DFT results

Compound	Symmetry	Theory	Compression modulus [GPa]	experiment
C15 ZrZn2	Fd-3m	SevenNet-0 (machine-learned potential)	112	-
CdH2O2	P-3m1	LDA	65	bulk modulus = 37.6 GPa (powder, 300 K, X-ray diffraction in a diamond anvil cell)
tetragonal Mg2PbP2	P-4m2	MACE-MPA-0 (machine-learned potential)	61	-
orthorhombic Ga4PAs3	Amm2	SevenNet-0 (machine-learned potential)	64	-
tetragonal Ba2TiTaO6	P4/mmm	PBEsol	182	-
RuIr2Co	C2/m	MACE-MPA-0 (machine-learned potential)	325	-
orthorhombic Ga3AlP2Sb2	Pmm2	PET-OMAD-S (machine-learned potential)	62	-
niobium gallium carbide MAX phase	P63/mmc	PET-OMat-S (machine-learned potential)	174	-